D024 ZrPd3 [P63/mmc] was studied in DFT-LDA, where its mean atomic volume equals 15.2 Å³/atom. In experiments on it, the volume is 15.74 Å³/atom (diffraction).
hexagonal PbSe2Ta [P-6m2] was studied in OFR2, where its formation energy per atom equals -0.72 eV/atom.
Within r2SCAN+D4, monoclinic HfO2 [P21/c] is found to have a formation energy per atom of -3.85 eV/atom. Experimentally, it has a formation enthalpy of -1113 kJ/mol, or -3.845 eV/atom (monoclinic, 298 K).
monoclinic Cu3KS2 [C2/m] was studied in PBE0, where its formation energy per atom equals -0.62 eV/atom.
Within LAK, beta-FeSi2 is found to have a longitudinal sound velocity of 8.78 km/s, a transverse speed of sound of 5.42 km/s and a characteristic Debye temperature Θ of 770 K. Experiment gives it a Debye temperature of 630 K (0 K, calorimetric, heat capacity).
Within r2SCAN0, hexagonal Ge3Zr5 [P6_3/mcm] is found to have a cell length a of 8.062 Å and a unit-cell parameter c of 5.575 Å. In experiments on it, a = 8.01 Å (D8_8).
trirutile-type NiO6Ta2 was studied in r²SCAN, where its longitudinal sound velocity equals 6.35 km/s, its transverse speed of sound equals 3.38 km/s and its characteristic Debye temperature Θ equals 490 K.
B1 PbS was studied in r2SCAN+D4 (remark: without LO-TO splitting), where its maximum zone-center phonon frequency (no LO-TO splitting) equals 52 cm^-1. In the lab, it shows a highest zone-centre phonon of 65 cm⁻¹ (at 300 K).
Within MACE-MPA-0 (a learned potential that was trained on PBE), at its own relaxed structure and not DFT's, ScCo2 [Fd-3m] is found to have a formation energy per atom of -0.35 eV/atom. In experiments on it, the formation enthalpy is -97.49 kJ/mol, or -0.3368 eV/atom (powder, direct synthesis calorimetry).
Rb3Sb2Br9 [P-3m1] was studied in vdW-DF2, where its mean atomic volume equals 39.3 Å³/atom. Experimentally, it has a volume of 37.89 Å³/atom (diffraction).
Ru2MnGe [Fm-3m] was studied in vdW-DF3-opt2, where its cell length a equals 5.963 Å. In experiments on it, a = 5.985 Å (L21, 298 K).
Within PBE+D3, K3GdF6 [P21/c] is found to have a cell length a of 6.369 Å, a lattice parameter b of 6.632 Å, a unit-cell parameter c of 10.995 Å and a β of 124.27 °. In experiments on it, a = 6.376, b = 6.592 Å (single crystal, single-crystal X-ray diffraction, on the paper's own axes).
beta-O2Pb [P4_2/mnm] was studied in GGA-PBE, where its formation energy per atom equals -0.78 eV/atom. Experiment gives it a formation enthalpy of -277 kJ/mol (rutile, 298 K).
Within BEEF-vdW, tetragonal Ba2S4Zr [I4/mmm] is found to have a formation energy per atom of -2.00 eV/atom.
ZnWO4 [P2/c] was studied in PET-MAD (a learned potential that was trained on r2SCAN), at its own relaxed structure and not DFT's, where its mean atomic volume equals 10.9 Å³/atom. As measured, it has a volume of 11.07 Å³/atom (293 K, diffraction).
Ni3Sn-type Mg0.75Cd0.25 was studied in GGA-PBE, where its cell length a equals 6.342 Å and its unit-cell parameter c equals 5.035 Å. In the lab, it shows a = 6.306, c = 5.08 Å (DO19).
triclinic B2Fe2O5 [P-1] was studied in r²SCAN, where its mean atomic volume equals 10.0 Å³/atom.
Within vdW-DF-cx, monoclinic CeO4P [P2_1/c] is found to have a formation energy per atom of -3.00 eV/atom. As measured, it has a formation enthalpy of -1978 kJ/mol (monazite, 298 K).
Within MS2, orthorhombic B2Os is found to have a mean atomic volume of 9.0 Å³/atom. In experiments on B2Os (Pmmn), the volume is 9.18 Å³/atom (diffraction).
monoclinic Ba2O4Ti was studied in r²SCAN, where its cell length a equals 6.173 Å, its lattice parameter b equals 7.719 Å, its unit-cell parameter c equals 11.914 Å and its β equals 117.42 °.
MgO [Fm-3m] was studied in r2SCAN+D3, where its longitudinal sound velocity equals 9.93 km/s, its transverse speed of sound equals 6.21 km/s and its characteristic Debye temperature Θ equals 972 K. Experiment gives it a longitudinal speed of sound of 9.699 km/s (rock salt, 298 K, Hill average from single-crystal constants, ultrasonic pulse), a transverse speed of sound of 6.05 km/s (periclase, 298 K, isotropic aggregate (VRH)) and a Debye temperature of 946 K (calorimetric, low-temperature limit).
D023 Al3Zr was studied in GGA-PBE, where its unit-cell parameter c equals 17.328 Å. When it is measured, a = 4.01, c = 17.29 Å (Al3Zr type (D0_23)).
hexagonal MnO3Y [P6_3cm] was studied in vdW-DF3-opt2, where its formation energy per atom equals -2.88 eV/atom.
RbTi2(PO4)3 [R-3c] was studied in GGA-PBE, where its C33 equals 214 GPa, its C44 equals 76.1 GPa and its C66 equals 48.9 GPa.
tetragonal TlInSe2 [I4/mcm] was studied in r²SCAN, where its C33 equals 80.3 GPa, its C44 equals 11.7 GPa and its C66 equals 11.1 GPa. In experiments on TlInSe2 (I4/mcm), the C33 is 83.54 GPa (single crystal, ultrasonic pulse-echo overlap), the C44 is 11.88 GPa (single crystal, ultrasonic pulse-echo overlap) and the C66 is 11.24 GPa (single crystal, ultrasonic pulse-echo overlap).
Within HSE, Ti2CS [P63/mmc] is found to have a bulk modulus B of 199 GPa. Experiment gives Ti2CS (P63/mmc) a bulk modulus of 191 GPa (powder, 298 K, high-pressure XRD).
xenotime O4PY was studied in GGA-PBEsol, where its cell length a equals 6.891 Å and its unit-cell parameter c equals 6.002 Å. Measurements on O4PY (I41/amd) find a = 6.895, c = 6.028 Å (diffraction).
Within r²SCAN, Heusler Ni2MnSn [Fm-3m] is found to have a spin magnetic moment of Ni of 0.28 Bohr magnetons.
Within HSE, monoclinic FePS3 [C2/m] (remark: in its own antiferromagnetic order) is found to have a net magnetic moment μ of 0.00 μB/atom.
orthorhombic GeSe was studied in HSE, where its calculated VBM–CBM gap equals 1.40 eV. In experiments on it, the band gap is 1.08 eV (powder, optical reflectance).
Within RPBE, A15 Mo3Ga [Pm-3n] is found to have a formation energy per atom of -0.15 eV/atom. Experiment gives it a formation enthalpy of -66.4 kJ/mol (powder, high-temperature direct synthesis calorimetry).
Within PBE0, brucite H2MgO2 (remark: the highest of several in any direction) is found to have a LO phonon frequency at Γ of 3920 cm^-1.